DFT results

Formula; Space group; Method; Volume [Å³/atom]; experiment
TaW3B4; Pm; r2SCAN; 11; -
Hf2N2Se; P-3m1; r2SCAN; 15; -
YRu6As4; P-6m2; r2SCAN; 15; -
ErHfN2; I41/amd; r2SCAN; 13; -
HfWO4; P21/c; SCAN; 11; -
Ti5B2C3; Cmmm; r2SCAN; 10; -
Zn3SnAs2Te2; P-4m2; r2SCAN+rVV10; 26; -
V2Si4O13; C2; r2SCAN+U; 16; -
Mg19Cd5Te23; Amm2; r2SCAN+rVV10; 33; -
Sr2Y2Cu5Al; R3m; r2SCAN; 24; -
HfSiSe; I4/mmm; r2SCAN+rVV10; 19; HfSiSe (P4/nmm): volume 18.27 Å³/atom (diffraction)
Hf9C6As4; P-3m1; r2SCAN; 15; -